Simulation summary

HSE06@PBE gives a (10-10)-oriented B4 MgO surface (11.5 Å film) a calculated E_g^dir of 4.523 eV. In experiments on bulk MgO (magnesia, Fm-3m), the band gap is 7.8 eV.
DFT-PBEsol gives a (311)-oriented Nb surface (Im-3m, No. 229) (5.0 Å film) a WF of 3.72 eV. In experiments on it, the work function is 4.29 eV ((311) face).
DFT-PBEsol gives neutral antisite carbon on the nitrogen sublattice (next to 5 Ta) in Ta₅NbC₃N₃ (Imm2, No. 44) (36-atom cell) a mean outward NN displacement Δr around the defect of 0.002 Å and a largest displacement of a host atom of 0.063 Å.
DFT (LDA) gives TaNbCP (P-6m2, No. 187) a density of electronic states g(E) within roughly 0.4 eV on either side of the Fermi level of 0.469 states/eV per atom.
DFT-PBE predicts that neutral antisite aluminum on the manganese sublattice in galaxite (MnAl₂O₄) (28-atom cell) (remark: doubtful: the moment doesn't fit the electron count, so bands are partly filled on this k-mesh) has a total magnetization of the cell of 5.071 μ_B and a maximum site-projected spin moment of 4.260 μ_B.
DFT-PBE predicts that the (001) facet of iron pyrite (FeS₂) (7.9 Å film) (remark: doubtful) has a calculated E_g^dir of 0.622 eV.
DFT-PBE gives Pt₂PdNiSi₄ (Pm, No. 6) a density of electronic states g(E) within roughly 0.4 eV on either side of the Fermi level of 0.292 states/eV per atom.
DFT-PBE predicts that a (100)-oriented HfWO₄ surface (Pmn2₁, No. 31) (4.5 Å film) (remark: doubtful: the gap is so narrow that the bands may be crossed or inverted) has a calculated E_g^dir of 0.247 eV.
hybrid DFT (HSE06) predicts that the (100) surface of Pb6S3SeTe2 (C2/m) (13.2 Å film) has a calculated E_g^dir of 1.457 eV.
r2SCAN+D4 gives a sheet of Bi4InSbTe9 (Cm) (1 layer) a calculated E_g^dir of 1.044 eV.
DFT-PBEsol predicts that a (11-20) film of MgBi (about 9 Å thick, with Pb for the outermost Mg) has a ⟨d_NN⟩ of 3.138 Å, a vertical distance between the top and bottom atoms of 8.207 Å and a distance from a substituted site to the nearest host atom in the film of 3.218 Å.
revTPSS gives cadmium at the indium position in Al₃InN₄ (P-43m, No. 215) (1 in 4) (remark: doubtful: it includes the strain energy of another functional's geometry) an energy of substitution of 2.47 eV.